DFT results

* Hf2ZrS6 (P-31m), sheet, 2 layers: HSE06@PBE computed minimum direct band gap 2.558 eV
* CsFKO3P (Pnma, #62): LAK (remark: doubtful: it includes the strain energy of another functional's geometry) energy of mixing ΔE_mix (reference states: K2PO3F and Cs2PO3F, both in space group Pnma) 14.57 meV/atom
* CoFe5Ni2Pd2 (P2/m, #10): DFT-PBE unit-cell parameter a 6.363 Å, cell length b 2.646 Å, cell length c 7.597 Å
* GeNi2Si (0 1 0) (Pmc21, #26), 11.2 Å slab: DFT-PBE (remark: doubtful: it includes the strain energy of another functional's geometry) surface energy γ 2.05 J/m²
* Hf2SSe3 (Pm, #6), atomically thin sheet, 1L: HSE06@PBE computed Eg 1.47 eV; vs experiment: bulk Hf2SSe3 (alloy, P-3m1): band gap 1.35 eV (300 K, optical absorption edge)
* C2MoTa (P-6m2, #187): DFT-PBE unit-cell parameter a 2.978 Å, cell length c 5.714 Å
* CdHgS2 (1 0 0) (Pmn21, #31), 8.3 Å slab: DFT-PBEsol EA 4.53 eV
* 3R-molybdenum disulfide (R3m, #160), atomically thin sheet, 1L: PBE+D3(BJ) cleavage energy 0.53 J/m²
* Mo2S5SeTa (Cm, #8), atomically thin sheet, 1L: PBE+D3(BJ) (remark: doubtful) electron work function 5.80 eV
* titanium monosulfide (11-20) (P-6m2, #187), 8.1 Å slab: DFT-PBEsol surface energy γ 1.97 J/m²
* P3Ru3ScZr2 (Amm2, #38): DFT (LDA) ΔEf -1.25 eV per atom
* Zr2SiGe (P21/m), (010) surface, 7.7 Å film: DFT (LDA) density of states within about 0.2 eV of the Fermi energy 0.532 states/eV per atom